Computed values

Formula	Space group	Case	Method	Remark	Computed E$_g$ [eV]	lab value
Ni7Ga	I4/mmm	on the lattice of Fe7Ga	HSEsol	-	0.00	-
CsCl-type TiRu	-	uniaxially strained by +1.5% along [111], zero transverse strain	PBEsol	-	0.00	unstrained TiRu (B2, Pm-3m): band gap 0 eV (a metal, no gap)
tetragonal HfMn$_2$Ga$_5$	#139	NM calculation	r2SCAN	-	0.00	-
orthorhombic BaCuSi$_2$	#63	-	HSE06	-	0.00	-
C34H44	P-1	at 0.5 GPa	SCC-DFTB+LJ (tight binding)	-	1.86	-
orthorhombic Mn$_3$Ir$_4$Ga	#47	-	TASK	-	0.00	-
trigonal HfW$_4$Se$_{10}$	#164	-	HSE06	-	0.00	-
monoclinic Sc$_5$SiSe$_4$S	#12	under biaxial strain of -1% in the (001) plane	PBEsol	-	0.00	-
trigonal In$_2$NBi	#156	-	r2SCAN	-	0.00	-
cubic CuScF$_4$	#215	at 4 GPa	WC	-	1.22	-
trigonal TaFeAgO$_6$	#149	lattice parameters set to TaRuAgO$_6$ values	HSE06	-	0.00	-
UOsGa5	P4/mmm	-	PBEsol+SOC	-	0.00	-
triclinic Ag$_4$AlGa$_3$Te$_8$	#1	-	vdW-DF-cx	-	0.54	-
Nb2Ni3Si4	P-3m1	-	LDA	-	0.00	-
orthorhombic SrCaNi$_2$Al$_6$	#38	-	HSE06	-	0.00	-
CrOBrCl3	P1	-	PBEsol+DMFT	-	0.00	-
orthorhombic Pd$_5$AuBi$_4$	#71	at 8 GPa	PBEsol	-	0.00	-
open-framework Si (Si24)	Cmcm	-0.8% uniaxial strain along [001]	HSE06	-	1.04	unstrained Si (Cmcm): band gap 1.29 eV (powder, optical absorption edge)
monoclinic C$_5$H$_5$FBrN	#11	at 3 GPa	r2SCAN+D4	-	2.65	-
rhombohedral Al$_3$B$_4$N$_4$P$_3$	#160	-	vdW-DF-cx	-	0.00	-
monoclinic NaH$_2$I	#11	-	HSE06+D3(BJ)	-	5.37	-
rhombohedral ZnS	#160	lattice parameters set to ZnSe values	EV93	-	2.13	unstrained ZnS (phase not stated): band gap 3.6 eV (300 K)
CoPd	Pm-3m	-	AM05	-	0.00	Pd0.5Co0.5 (alloy): band gap 0 eV (metallic, no gap)
orthorhombic Ge$_4$SeTe$_3$	#26	under biaxial strain of -1.5% in the (001) plane	evGW0@r2SCAN	doubtful: the gap is so narrow that the bands may be crossed or inverted	0.03	-
cubic VRu$_7$	#225	lattice parameters set to VNi$_7$ values	PBEsol	-	0.00	-
alpha-Sb$_2$Te$_3$	-	-	PBEsol+D3(BJ)	-	0.00	band gap 0.3 eV (tetradymite, 298 K)
tetragonal Rb$_2$ZnSnTe$_4$	#121	-1.5% [001] uniaxial strain	r2SCAN	-	1.07	-
rhombohedral HfTi$_2$Ta$_2$N$_5$	#166	-	HSE06	-	0.00	-
trigonal KInMo$_2$O$_8$	#164	lattice parameters set to RbInMo$_2$O$_8$ values	HSE06	-	5.78	-
monoclinic Al$_2$Ga$_2$SSe$_5$	#8	-	vdW-DF-C09	-	0.70	-
rhombohedral Sc$_2$Al$_3$BN$_6$	#146	under biaxial strain of +3% in the (0001) plane	LC-ωPBE	-	9.09	-
C4H12F4O2Te2Ge2	P-1	at 4.5 GPa	optB88-vdW	-	3.16	-